* ordered ZnS₀.₅Te₀.₅ [R3m, rhombohedral]: v2-sregTM theoretical smallest direct gap 0.554 eV
* ordered Cd₀.₅Zn₀.₅Se₀.₂₅Te₀.₇₅ [P3m1, trigonal]: HSE03 theoretical smallest direct gap 0.882 eV
* MgLi₂SiTe₄ [I4̄2m, tetragonal], +2% uniaxial strain along [100]: DFT (PBEsol) theoretical smallest direct gap 1.522 eV
* Cs₃Sc₂AlSb₃H₃ [R3, rhombohedral]: hybrid DFT (HSE06) theoretical smallest direct gap 2.295 eV, shear modulus (Hill average) 9.68 GPa, Young's modulus (Hill average) 25.39 GPa, elastic constant C11 45.92 GPa, elastic constant C12 24.40 GPa, elastic constant C13 12.78 GPa
* ordered Sc₀.₅Ga₀.₂₅Al₀.₂₅N [P4/mmm, tetragonal], -1.2% biaxial strain in the (001) plane: hybrid DFT (HSE06) theoretical smallest direct gap 1.895 eV, energy relative to the unstrained cell 4.352 meV/atom, mean in-plane stress, positive in tension -5.707 GPa
* potassium metatantalate (KTaO₃) [Pm3̄m, cubic], +0.75% biaxial strain in the (110) plane: WC theoretical smallest direct gap 2.638 eV; vs lab value: unstrained KTaO3 (Pm-3m): smallest direct gap = 4.35 eV (single crystal, spectroscopic ellipsometry)
* LiScAuAl [F-43m]: DFT (LDA) theoretical smallest direct gap 1.239 eV
* PbCdTe2 [Pmc21]: optB88-vdW theoretical smallest direct gap 1.512 eV
* NaLuTe₂ [R3̄m, rhombohedral]: DFT (r2SCAN) theoretical smallest direct gap 2.735 eV
* Ba₂MgF₆ [I4/mmm, tetragonal], -0.75% biaxial strain in the (001) plane: DFT (r2SCAN) theoretical smallest direct gap 7.564 eV
* Rb₂CdCl₂Br₂ [I4/mmm, tetragonal]: hybrid DFT (HSE06) theoretical smallest direct gap 4.245 eV, shear modulus (Hill average) 7.76 GPa, Young's modulus (Hill average) 20.34 GPa, elastic constant C11 35.03 GPa, elastic constant C12 8.80 GPa, elastic constant C13 10.66 GPa
* BiInSb2S6 [R3m]: M08-HX theoretical smallest direct gap 3.208 eV
* ordered Mg₀.₅Cd₀.₂₅Hg₀.₂₅Te [P3m1, trigonal], -2% biaxial strain in the (0001) plane: DD-r2SCANH theoretical smallest direct gap 1.552 eV
* Pb₂ZnS₃ [Cmcm, orthorhombic], on the lattice of Pb2CdS3: hybrid DFT (HSE06) theoretical smallest direct gap 1.663 eV
* Ac₄N₂Se₃ [C2/m, monoclinic], on the lattice of Ac4N2S3: hybrid DFT (HSE06) theoretical smallest direct gap 2.192 eV
* Cs2HgBr3Cl [Cm]: r2SCAN+SOC theoretical smallest direct gap 2.742 eV
* Pb₃Hg₂Se₃Te₂ [Cm, monoclinic], on the lattice of Cd3Hg2Se3Te2: WC theoretical smallest direct gap 0.872 eV
* Sr₃Lu₄O₉ [R32, rhombohedral]: DFT (r2SCAN) theoretical smallest direct gap 3.517 eV
* ordered Cd₀.₆Mg₀.₄Se₀.₂Te₀.₈ [I4̄m2, tetragonal]: AM05 theoretical smallest direct gap 1.060 eV
* YLuV₂Se₈ [I4̄, tetragonal], +0.75% biaxial strain in the (001) plane: HSE12 theoretical smallest direct gap 1.159 eV
* TiS2 [P63mc], +1.6% biaxial strain in the (0001) plane: HSE06+D3(BJ) theoretical smallest direct gap 1.107 eV, energy relative to the unstrained cell 6.074 meV/atom, mean in-plane stress, positive in tension 3.090 GPa
* AlB₂P₃ [P3m1, trigonal], +1.5% uniaxial strain along [0001], other dimensions held: hybrid DFT (HSE06) theoretical smallest direct gap 2.210 eV, energy relative to the unstrained cell 3.318 meV/atom, uniaxial stress, positive in tension 4.963 GPa
* Na₂HgTe [Fm3̄m, cubic]: hybrid DFT (HSE06) theoretical smallest direct gap 1.202 eV
* YAgSeS [P3m1, trigonal], +0.5% biaxial strain in the (0001) plane: r2SCANh theoretical smallest direct gap 2.780 eV